First-principles data

Na6Mo10O33 (P-1) was studied in r²SCAN0, where its volume equals 13.6 Å³ per atom. Experiment gives it a volume of 13.54 Å³/atom (diffraction).
Hg3Te2Se (Cc) was studied in r2SCAN, where its volume equals 33.4 Å³ per atom.
Within r²SCAN+rVV10, BaCu2S2 (Pnma) is found to have a volume of 18.9 Å³ per atom. Measurements on BaCu2S2 (Pnma) find a volume of 19.67 Å³/atom (diffraction).
ZrTiC (C2/m) was studied in r2SCAN, where its volume equals 15.2 Å³ per atom.
PrB3O6 (C2/c) was studied in r2SCAN, where its volume equals 10.3 Å³ per atom. Experimentally, it has a volume of 10.23 Å³/atom (diffraction).
Within HSE06+D3, Mg2Ga2Se2S3 (P-3m1) is found to have a volume of 20.5 Å³ per atom.
Zr36RhGe17N18 (P-6m2) was studied in r2SCAN, where its volume equals 15.9 Å³ per atom.
Within r2SCAN, CaPt4Si2 (Pnma) is found to have a volume of 16.5 Å³ per atom.
Rb2Au12Sn7 (P-3) was studied in r2SCAN, where its volume equals 23.2 Å³ per atom.
Within r²SCAN+rVV10, Cs2TlInI6 (Fm-3m) is found to have a volume of 46.4 Å³ per atom.
Within optB86b-vdW, indium(I) iodide (Cmcm) is found to have a volume of 36.5 Å³ per atom. Experiment gives it a volume of 37.20 Å³/atom (diffraction).
CaAg4Al (Cmmm) was studied in r2SCAN, where its volume equals 20.1 Å³ per atom.